{"compound": "In2SeS", "system": "sheet, +2.4% biaxial strain in its plane", "method": "MS2", "remark": "doubtful", "electron affinity (EA) [eV]": 4.6}
{"compound": "Ta3VB4", "space_group": "Pm", "method": "LAK", "average DOS within approximately ±0.2 eV of the Fermi level [states/eV per atom]": 0.213}
{"compound": "In3AsSb2", "space_group": "Imm2", "system": "at 4 GPa", "method": "vdW-DF-C09", "computed band gap [eV]": 0.0}
{"compound": "chalcopyrite InCuSe2", "system": "+1.6% biaxial strain in the (100) plane", "method": "GGA-PBEsol", "ΔE vs. the undeformed cell [meV per atom]": 2.133, "average of the two in-plane principal stresses (tension taken as positive) [GPa]": 0.957}
{"compound": "BiPb2PO6", "space_group": "P4/mmm", "system": "on the lattice of Pb2BiVO6", "method": "GGA-PBE", "electronic DOS g(EF) [states/eV per atom]": 0.167}
{"compound": "zinc-blende ScN", "method": "GGA-PBE", "remark": "without LO-TO splitting", "highest optical phonon frequency at Γ [cm-1]": 483, "expt.": "ScN (Fm-3m): highest zone-centre phonon 340.7 cm⁻¹ (film, spectroscopic ellipsometry)"}
{"compound": "HfSiO4", "space_group": "Cmmm", "method": "GGA-PBE", "θD from the mean sound velocity [K]": 648.5}
{"compound": "RuIr3O8", "space_group": "R-3", "system": "-0.8% biaxial strain in the (0001) plane", "method": "AM05", "ΔE vs. the undeformed cell [meV per atom]": 2.580, "average of the two in-plane principal stresses (tension taken as positive) [GPa]": -5.122}
{"compound": "SiGe", "space_group": "R-3m", "system": "+2% biaxial strain in the (0001) plane", "method": "SevenNet-l3i5 (machine-learned potential)", "lowest zone-center optical phonon frequency (negative if imaginary) [cm-1]": 107.0}
{"compound": "CoLaSrO4", "space_group": "Cmcm", "method": "GGA-PBE", "ρ_calc [g/cm3]": 6.335, "avg. NN distance rNN [Å]": 2.101, "lattice parameter along the a axis [Å]": 5.427, "cell parameter along the b axis [Å]": 12.41, "unit-cell edge length c [Å]": 5.440, "average nearest-neighbor distance at the 6-coordinate Co site [Å]": 1.959}
{"compound": "Ge2Si", "space_group": "I-4m2", "method": "vdW-DF-cx", "computed band gap [eV]": 0.6}
{"compound": "NbTaAg2O6", "space_group": "R-3", "method": "mBJ", "electron effective mass [mₑ]": 0.60}
{"compound": "Pd2GeSi", "space_group": "Pm", "method": "PET-OMat-S (machine-learned potential)", "average volume per atom [Å3/atom]": 15}
{"compound": "GaInScN3", "space_group": "P3m1", "method": "GGA-PBEsol", "εs": 47}
{"compound": "Ga2Al4NSb5", "space_group": "P3m1", "method": "HSE", "computed band gap [eV]": 0.0}
{"compound": "Ti4Hf3N7", "space_group": "C2/m", "method": "GGA-PBEsol", "average nearest-neighbor distance at the 6-coordinate Hf site [Å]": 2.196}